When SnGeTe2 (R3m) is calculated with DFT-r2SCAN, the ρ_calc is 6.08 g/cm3 and the crystal binding energy relative to isolated atoms is 3.06 eV atom⁻¹.
When TiO2 (Pbcn) is calculated with DFT-r2SCAN, the magnetic moment is 0.00 μB per atom.
When Ca₂HfSnN₄ (R3̄m) (start: r²SCAN, carriers: electrons) is calculated with G₀W₀@r2SCAN, with spin-orbit coupling where it matters, at 300 K, the m*_DOS (electrons, G0W0) is 1.29 m_0.
When Al₃B₄ (R3̄m) (spin-orbit: if heavy) is calculated with anisotropic Eliashberg theory in r2SCAN, the anisotropic Migdal–Eliashberg critical temperature Tc (r²SCAN, SOC-corrected where applicable) is 3.2 K.
We ran r2SCAN, at 0 K, by one route on LiAl2TaN4 (Pmn21) and found that its spontaneous polarization is 123.0 μC/cm².
When TlBaAl₃O₆ (P4̄3m) is calculated with DFT-r2SCAN, the magnetic moment is 0.00 μB per atom.
When Cs₂Er₂W₂SiO₁₂ (P2₁2₁2₁) is calculated with PBE0, the ΔHf is -2.77 eV atom⁻¹.
We ran r2SCAN+rVV10 on Pd₉In₇Se₄ (R3̄m) and found that its ρ_calc is 8.91 g/cm3, its decomposition energy ΔEd (compound minus competing phases) is 100 meV per atom, its crystal binding energy relative to isolated atoms is 3.97 eV atom⁻¹ and its electronic DOS g(EF) is 0.34 per eV per atom.
We ran DFT-r2SCAN on a (203̄)-oriented surface of BaLaN₄ (C2) and found that its E_vac − EF is 2.17 eV.
We ran Boltzmann equation in r2SCAN+U on CrV(BO₃)₂ (R3̄) (temperature: 300) (remark: without scattering by spins) and found that its κl,avg at T = 300 K from r²SCAN+U is 39.6 W/m·K, its lattice thermal conductivity along the least conductive direction at 300 K (BTE, r2SCAN+U) is 35.69 W/m·K and its ratio of κph along the most conductive direction to that along the least conductive (300 K, Boltzmann equation, r²SCAN+U) is 1.17.
We ran DFT-r2SCAN on ZnIn2SnP4 (I-42m) and found that its ρ_calc is 4.62 g/cm3, its decomposition energy ΔEd (compound minus competing phases) is 7 meV per atom and its crystal binding energy relative to isolated atoms is 3.20 eV atom⁻¹.
We ran r2SCAN, quasi-harmonic to first order on Ca3(BO3)2 (R-3c) and found that its r2SCAN-calculated average linear thermal expansivity at T = 300 K is 15.9 10⁻⁶/K, its r2SCAN lattice thermal expansion coefficient (1/a)(da/dT) at 300 K is 6.6 10⁻⁶/K, its linear thermal expansion coefficient along the b axis at 300 K (r2SCAN) is 6.6 10⁻⁶/K and its axial thermal expansivity (1/c)(dc/dT) at 300 K from the r2SCAN meta-GGA is 34.5 10⁻⁶/K.
We ran DFT-r2SCAN on Sm₉Ga₄ (I4/m) (remark: 4f moments left out) and found that its magnetic moment is 0.00 μB per atom.
We ran DFT-r2SCAN on a (100)-oriented surface of Sn₂₃O₄₄ (C2/m) and found that its surface formation energy is 0.07 J/m^2.
We ran Eliashberg theory (on r2SCAN's linear response, with PBEsol's spin-orbit correction) on LiGeTe₂ (R3̄m) (spin-orbit: if heavy) and found that its clean-limit coherence length (r2SCAN, with any SOC correction) is 971 nm and its λ⟨ω²⟩ (r2SCAN, with any SOC correction) is 77 meV².
When NbSiSe (P4/nmm) is calculated with r2SCAN, from the optical spectrum, the free-carrier plasma energy is 3.72 eV.
We ran r2SCAN+rVV10 on Mo8BS16Cl3 (R32) and found that its ΔHf is -1.01 eV atom⁻¹.
We ran HSE06+D3 on SmRhS₃ (Pnma) and found that its ρ_calc is 6.60 g/cm3 and its decomposition energy ΔEd (compound minus competing phases) is -13 meV per atom.
When Pb₃MgS₄ (P4/mmm) is calculated with DFT-r2SCAN, the shear modulus μ is 30 GPa and the elastic modulus is 77 GPa.
When NiP (Pbca) is calculated with DFT-r2SCAN, the bulk modulus B is 163 GPa.
When a (311)-oriented surface of Suzuki-type Li₆MgBr₈ is calculated with DFT-r2SCAN, the surface formation energy is 0.26 J/m^2.
When NaAlCr₄O₈ (F4̄3m) is calculated with r2SCAN+U, the shear modulus μ is 69 GPa and the elastic modulus is 183 GPa.
When orthorhombic YTiO₃ is calculated with r2SCAN+U, the magnetic moment is 0.20 μB per atom. Experimentally, it has a saturation moment per atom of 0.168 μB (orthorhombic GdFeO3-type perovskite, single crystal, 5 K, SQUID magnetometry).
We ran r2SCAN+U on SrTh₄V₆O₂₄ (C2) and found that its magnetic moment is 0.00 μB per atom.
We ran r2SCAN's bands fitted to HSE06's (with spin-orbit coupling) on SrO2 (Cmce) (temperature: 600, bands: hse06, doping: 21) and found that its HSE06+SOC band gap of the bands used (negative for band overlap) is 5.36 eV.
We ran DFT-r2SCAN on C40 CrSi₂ and found that its ΔHf is -0.25 eV atom⁻¹. In experiments on it, the formation enthalpy is -23.1 kcal/mol (298 K).
We ran r2SCAN+U on TiV₂O₄ (Fd3̄m) and found that its volume per atom is 11.1 Å³/atom.
When ordered Mg₂.₇₅Hg₀.₂₅As₂ (Cc) (temperature: 300) is calculated with r2SCAN+rVV10, the lattice contribution to the c-axis thermal conductivity at 300 K from Boltzmann transport theory at the r2SCAN level is 0.99 W/m·K.
We ran DFT-r2SCAN on Ba₈Al₁₆O₃₁ (P1) and found that its ρ_calc is 4.07 g/cm3, its decomposition energy ΔEd (compound minus competing phases) is 14 meV per atom and its crystal binding energy relative to isolated atoms is 6.21 eV atom⁻¹.
When Y₂Bi₃Te (P4mm) is calculated with DFT-r2SCAN, the volume per atom is 30.3 Å³/atom.
When Ba₂SrOs₃Ir₃B₆ (I4̄m2) (gap: HSE06) is calculated with r2SCAN, with independent particles, the layer thickness d (OD = 3, λ = 193 nm) is 58 nm, the film n at 193 nm is 1.93 and the k (film, λ = 193 nm) is 1.82.
We ran r2SCAN's bands fitted to HSE06's (with spin-orbit coupling) on Sc3Au3Sb4 (I-43d) (temperature: 600, bands: hse06, carriers: holes, doping: 19) and found that its Eg of the adopted band structure in HSE06 with spin-orbit interaction is 0.77 eV.